Simulation summary

Formula	Space group	Case	measured	Method	Cell volume per atom [Å³/atom]
PbTi2O5	Pmmn	-	-	GGA-PBEsol	13.7
stannite-type Cu2ZnSnS4	-	+0.75% strain applied along the [100] axis	unstrained Cu2ZnSnS4 (I-4): volume = 20.02 Å³/atom (293 K, diffraction)	r2SCANh	19.8
Ge7 Si1	#115	at p = 2 GPa	-	Tersoff (force field)	21.7
ZnTe (zinc telluride)	#216	-2.4% strain applied along the [110] axis	unstrained ZnTe (F-43m): volume = 28.08 Å³/atom (diffraction)	SG4	27.6
N1 O1 P1	#9	-	-	r²SCAN	12.5
Be3 Cd1 Se2 Te2	#160	-	-	HSE	22.5
Ge1 Mg6 O8	#225	-	-	r2SCAN+D3(BJ)-ATM	9.7
SrCaI4	P2/m	-2% biaxial strain in the (100) plane	-	r2SCAN+D3(BJ)	42.1
KScSe2 (potassium scandium selenide)	#164	-	-	r²SCAN	26.5
NaFeS3	R-3	-1% biaxial strain in the (0001) plane	-	GGA-PBEsol	18.4
Ge3SnO8	Pmmm	-	-	PET-OMAD-S (machine-learned potential)	10.1
F3 I1	#36	at p = 2 GPa	-	DFT-LDA	14.6
As1 F5 K2 O1	#107	-	-	HSE	16.1
CaTiO3 (calcium titanium oxide)	#74	-	CaTiO3 (Pnma): volume = 11.18 Å³/atom (298 K, diffraction)	rigid-ion Morse (force field)	11.3
Ga4N3As	P3m1	-1.5% uniaxial strain along [1-100]	-	GGA-PBEsol	13.7
ScGaAlN3	I4mm	+1.5% biaxial strain in the (110) plane	-	GGA-PBEsol	9.9
Cs1 La1 O8 S2	#164	-	Cs1 La1 O8 S2 (P21/c): volume = 15.53 Å³/atom (diffraction)	MACE-MPA-0 (machine-learned potential)	20.7
intermetallic Cs3KBeBi2	#160	-	-	GGA-PBEsol	48.1
Cd6 S1 Se2 Te3	#5	-	-	GGA-PBEsol	24.4
intermetallic CsLiAuBi	#40	-	-	GGA-PBEsol	34.8
Ba2SrZn	P4/mmm	-	-	GGA-PBEsol	43.2
Sc3In3Ga2N8 (scandium indium gallium nitride)	#10	-	-	r2SCAN+D3(BJ)	11.3
intermetallic Cu3Al	#166	-	-	r2SCAN+SOC	12.4
Nb5In	P4/mmm	+1.2% biaxial strain in the (001) plane	-	TM	18.6